Calculated properties

crystal & symmetry & system & theory & remark & result & experimental value \\
\hline
trigonal AlPGeS & P3m1, no. 156 & - & HSE06+D3 & - & theoretical minimum direct band gap 2.729 eV; G$_H$ 19.71 GPa; polycrystalline Young's modulus (Hill) 49.12 GPa; C11 136.6 GPa; C12 29.67 GPa; C13 7.78 GPa & - \\
tetragonal ordered InAs$_{0.875}$Sb$_{0.125}$ & P$\bar{4}$m2, no. 115 & - & HISS+SOC & - & theoretical minimum direct band gap 0.536 eV & - \\
monoclinic C$_4$H$_6$As$_{10}$ & P2$_1$/c, no. 14 & - & rVV10 & - & theoretical minimum direct band gap 0.238 eV & - \\
monoclinic CsAlS$_2$ & C2/c, no. 15 & under uniaxial strain of -2.25% in the [010] direction, other dimensions fixed & GLLB-SC & - & theoretical minimum direct band gap 6.620 eV & - \\
Pb4CdS2Se3 & R3m & at 2 GPa & DFT-HSE06 & doubtful & theoretical minimum direct band gap 0.824 eV & - \\
rhombohedral Ag$_3$NbS$_3$Se & R3m, no. 160 & - & DD-PBE0 & - & theoretical minimum direct band gap 3.263 eV & - \\
rhombohedral InGaCdO$_4$ & R3m, no. 160 & - & MS2 & - & theoretical minimum direct band gap 0.856 eV & - \\
rhombohedral KNaBeGeCl$_6$ & R3, no. 146 & biaxial ε$_∥$ = +2%, (0001) plane & DFT-PBEsol & - & theoretical minimum direct band gap 4.049 eV & - \\
tetragonal CuGaCl$_4$ & I$\bar{4}$, no. 82 & - & GW (G0W0@r2SCAN) & - & theoretical minimum direct band gap 3.835 eV & - \\
Ca3ScNSb2 & Immm & +1% uniaxial strain along [010], other dimensions held & DFT-HSE06 & - & theoretical minimum direct band gap 0.755 eV; energy relative to the unstrained structure 0.767 meV/atom; uniaxial normal stress (compression negative) 1.323 GPa & - \\
rhombohedral CAl$_4$Br$_6$O & R3m, no. 160 & with the lattice vectors of CAl$_4$Cl$_6$O & DFT (LDA) & - & theoretical minimum direct band gap 2.098 eV & - \\
tetragonal AgAuZnSiS$_4$ & I$\bar{4}$, no. 82 & - & HLE16 & - & theoretical minimum direct band gap 2.209 eV & - \\
rhombohedral CdPb$_3$S$_3$Se & R3m, no. 160 & - & SCAN0 & - & theoretical minimum direct band gap 1.889 eV & - \\
monoclinic PbZrO$_3$ & P2$_1$/m, no. 11 & uniaxial [010] strain of -1.2% & DFT-r2SCAN & - & theoretical minimum direct band gap 3.413 eV & - \\
orthorhombic CBrN & Pmmn, no. 59 & - & DD-r2SCANH & - & theoretical minimum direct band gap 8.708 eV & - \\
tetragonal Ba$_4$Bi$_2$Se & I4/mmm, no. 139 & - & DFT-PBEsol & - & theoretical minimum direct band gap 0.260 eV & - \\
Al$_{2}$LuO$_{6}$Y & P$\bar{3}$m1 & +1% uniaxial strain along [1-100] & DD-r2SCANH & - & theoretical minimum direct band gap 6.881 eV & - \\
SnO2 & C2/m & - & PBEsol+U & - & theoretical minimum direct band gap 1.542 eV & SnO2 (P42/mnm): band gap 3.6 eV (n-type) \\
rhombohedral SrPdSb$_2$O$_6$ & R3, no. 146 & with the lattice vectors of SrPdBi$_2$O$_6$ & DFT-HSE06 & - & theoretical minimum direct band gap 1.732 eV & - \\
CoCl3 & R-3 & - & HSEsol & - & theoretical minimum direct band gap 3.331 eV & - \\
tetragonal CaAl$_2$S$_4$ & I422, no. 97 & uniaxial [100] strain of -1.6% & HSEsol & - & theoretical minimum direct band gap 4.643 eV & CaAl2S4 (Fddd): optical gap 4.83 eV (at 13 K, by optical absorption, on a single crystal) \\
triclinic CuAg$_3$Cd$_2$Ge$_2$S$_2$Te$_6$ & P1, no. 1 & external pressure of 8 GPa & PBE0 & - & theoretical minimum direct band gap 1.919 eV & - \\
cubic ordered RbMg$_{0.5}$Hg$_{0.5}$F$_3$ & Fm$\bar{3}$m, no. 225 & - & TASK & - & theoretical minimum direct band gap 4.716 eV & - \\
kesterite Cu$_2$ZnSnSe$_4$ & - & shear strain of +1.5% between the [100] and [001] directions & HSEsol & - & theoretical minimum direct band gap 0.682 eV & unstrained Cu2ZnSnSe4 (I-4): band gap 1.0 eV (direct) \\
monoclinic SrMgO$_4$ & C2, no. 5 & (100) biaxial strain, ε$_∥$ = +1.5%, ε$_⊥$ = 0 & RS-DDH & - & theoretical minimum direct band gap 6.450 eV; median of the energy distribution of optical transitions 12.97 eV & - \\
tetragonal ordered Zn$_{0.2}$Hg$_{0.8}$Se$_{0.4}$Te$_{0.6}$ & I$\bar{4}$m2, no. 119 & biaxial ε$_∥$ = +0.5%, (001) plane & DFT-HSE06 & - & theoretical minimum direct band gap 0.177 eV & - \\
orthorhombic Ba$_2$HfOS$_3$ & Immm, no. 71 & (001) biaxial strain, ε$_∥$ = +1%, ε$_⊥$ = 0 & SCAN0 & - & theoretical minimum direct band gap 3.551 eV & - \\
CsAgCdSe2 & I-4m2 & - & evGW0@r2SCAN & - & theoretical minimum direct band gap 2.013 eV; median of the energy distribution of optical transitions 6.494 eV & - \\
tetragonal In$_2$GeF$_4$ & I4/mmm, no. 139 & - & GW (G0W0@PBEsol) & - & theoretical minimum direct band gap 2.881 eV; median of the energy distribution of optical transitions 4.936 eV & - \\
rhombohedral Cd$_7$STe$_6$ & R3m, no. 160 & (0001) biaxial strain, ε$_∥$ = +1%, ε$_⊥$ = 0 & optPBE-vdW & - & theoretical minimum direct band gap 0.315 eV & - \\
orthorhombic GaScO$_3$ & Cmcm, no. 63 & - & DFT-HSE06 & - & theoretical minimum direct band gap 5.320 eV & - \\
orthorhombic ordered Sc$_{0.6}$In$_{0.4}$N & Immm, no. 71 & - & rSCAN & - & theoretical minimum direct band gap 1.473 eV & - \\